Computed values

NaCuZrS3 (space group Cmcm) / PET-OMAD-S (machine-learned potential) / atomic volume 18.9 A^3/atom
orthorhombic Cr4CoNiB4 (space group #47), 1 + 1 superlattice / DFT (PBEsol) / atomic volume 8.6 A^3/atom
hexagonal Sc2Al (space group #194) / r2SCAN meta-GGA / atomic volume 21.3 A^3/atom
monoclinic YTi2Co (space group #11) / r2SCAN meta-GGA / theoretical density 5.427 g/cm³ / average nearest-neighbor distance 2.507 Å / lattice parameter a 6.070 Å / lattice parameter b 3.183 Å / c lattice constant 7.860 Å / β angle of the conventional unit cell 101.0 deg
tetragonal YNbO4 (space group I41/a) / DFT (PBEsol) / median optical excitation energy 7.878 eV
orthorhombic MgSnO3 (space group #63) / MS0 / median optical excitation energy 9.551 eV
tetragonal Ga4P2AsSb (space group #82) / DFT-LDA / directional harmonic mean hole mass ⟨1/mh*⟩⁻¹ 0.133 m0
tetragonal ZrSnO4 (space group #113), 2 + 2 superlattice / HSE06 hybrid DFT / calculated electronic band gap 4.53 eV
monoclinic La2NiPtCu4 (space group #6), 1 + 1 superlattice / r2SCAN meta-GGA / E_form -0.37 eV per atom
tetragonal MnPt4Ni3 (space group #139) / DFT (PBEsol) / atomic volume 13.0 A^3/atom
NbZn2Tl (space group P4/mmm) / SevenNet-l3i5 (machine-learned potential) / E_form 0.10 eV per atom
trigonal Rh6FeIr (space group #164), 2 + 2 superlattice / TM / N(E) within ~0.4 eV of EF 1.208 states/eV per atom / spin polarization near the Fermi level 10.42 % / largest local magnetic moment (spin contribution) 3.155 μ_B
MnP-type IrSi (space group Pnma) / SG4 / atomic volume 13.9 A^3/atom; vs lab value: volume = 13.99 Å³/atom (diffraction)
tetragonal PtPdFe3 (space group #107) / MACE-MPA-0 (machine-learned potential) / E_form -0.09 eV per atom
orthorhombic ScCo2AlGa (space group #67), 2 + 2 superlattice / PET-OMat-S (machine-learned potential) / E_form -0.30 eV per atom
tetragonal Fe2CoPt2Ni (space group #99) / r2SCAN meta-GGA / N(E) within ~0.4 eV of EF 0.759 states/eV per atom / spin polarization near the Fermi level -62.25 % / largest local magnetic moment (spin contribution) 3.243 μ_B
tetragonal CrFeNi8 (space group #83), 1 + 1 superlattice / SevenNet-l3i5 (machine-learned potential) / bulk elastic modulus 198 GPa
Ga2GeTe (space group R-3m) / DFT (PBEsol) / N(E) within ~0.4 eV of EF 0.467 states/eV per atom
hexagonal HfNbCS (space group #187) / PBEsol+DMFT / highest long-lived on-site d-electron moment in the paramagnetic (PM) phase 0.092 μ_B / maximum short-time (τ = 0) d-shell moment 1.682 μ_B / mass enhancement factor 1.064
ZrCuSiAs-type LaZnAsO / DFT (PBEsol) / atomic volume 18.4 A^3/atom
tetragonal FeCo2Ir2ZnGa2 (space group #99), 1 + 1 superlattice / r2SCAN meta-GGA / orbital part of the moment on the most strongly magnetic element 0.048 μ_B / VRH Poisson's ratio 0.295 / polycrystalline longitudinal elastic wave velocity vl 5.211 km s⁻¹ / vt (polycrystal) 2.811 km s⁻¹ / elastic-constant Debye temperature TD 401.3 K
monoclinic Hg2ZnCdS4 (space group #8), 1 + 1 superlattice / Stillinger-Weber (force field) / elastic-constant Debye temperature TD 240.4 K
tetragonal Os2MnCoSn8 (space group #90), 2 + 2 superlattice / r2SCAN meta-GGA / N(E) within ~0.4 eV of EF 0.493 states/eV per atom / spin polarization near the Fermi level -31.28 % / largest local magnetic moment (spin contribution) 3.332 μ_B
cubic NbFeCo4 (space group #216) / r2SCAN meta-GGA / N(E) within ~0.4 eV of EF 1.036 states/eV per atom / spin polarization near the Fermi level -57.02 % / largest local magnetic moment (spin contribution) 2.900 μ_B
rock-salt CdTe (space group #225) / MGGAC / N(E) within ~0.4 eV of EF 0.339 states/eV per atom
cubic Y3ZnN (space group #221) / HISS / calculated electronic band gap 0.00 eV
tetragonal AlGaSnBi2 (space group #123), 2 + 2 superlattice / DFT (PBEsol) / atomic volume 25.6 A^3/atom
tetragonal Co2Ag (space group #139) / WC / magnetic moment 1.07 μ_B/atom
orthorhombic Ti2Fe4AlGa (space group #51), 2 + 2 superlattice / DFT (PBEsol) / atomic volume 12.0 A^3/atom
triclinic Cu2InAlS2Se2 (space group #1) / DFT (PBEsol) / atomic volume 20.9 A^3/atom
tetragonal TaNbGa (space group #107) / HSE06 hybrid DFT / N(E) within ~0.4 eV of EF 0.635 states/eV per atom
monoclinic K2ZrTiO6 (space group #10), 2 + 2 superlattice / HSE06 hybrid DFT (remark: doubtful) / directional harmonic mean hole mass ⟨1/mh*⟩⁻¹ 4.267 m0